Computed values

V3MoO6 [R3] | PET-OMat-S (machine-learned potential) | cell volume per atom: 11 Å^3/atom
Ge2Sn4Se5Te [P3m1, #156] | LDA | cell volume per atom: 25 Å^3/atom
Ba2NF [R-3m, #166] | r2SCAN+D4 | cell volume per atom: 23 Å^3/atom
TiAu4Zn3 [P4/mmm, #123] | optB86b-vdW | cell volume per atom: 16 Å^3/atom
ZnS [R3m, #160] | PET-OMAD-S (machine-learned potential) | cell volume per atom: 19 Å^3/atom; vs experiment: ZnS (P63mc): volume = 19.81 Å³/atom (diffraction)
ScPtCuIn [F-43m, #216] | HSE06 | cell volume per atom: 17 Å^3/atom
TeSO4 [Ima2, #46] | MACE-MPA-0 (machine-learned potential) | cell volume per atom: 16 Å^3/atom
Sb2Al3P5 [I-4m2, #119], pressure: 3 GPa | OFR2 | cell volume per atom: 22 Å^3/atom
Pt2HfGe2 [I4/mmm] | PET-OMat-S (machine-learned potential) (remark: doubtful: it relaxed to a cell whose proportions differ from the given one's by over 8%) | cell volume per atom: 18 Å^3/atom
SbAsV2O8 [P2, #3] | LDA | cell volume per atom: 15 Å^3/atom
MnNi7 [Fm-3m, #225] | r²SCAN | cell volume per atom: 11 Å^3/atom
TaWMo4 [P-3m1] | optB88-vdW | cell volume per atom: 16 Å^3/atom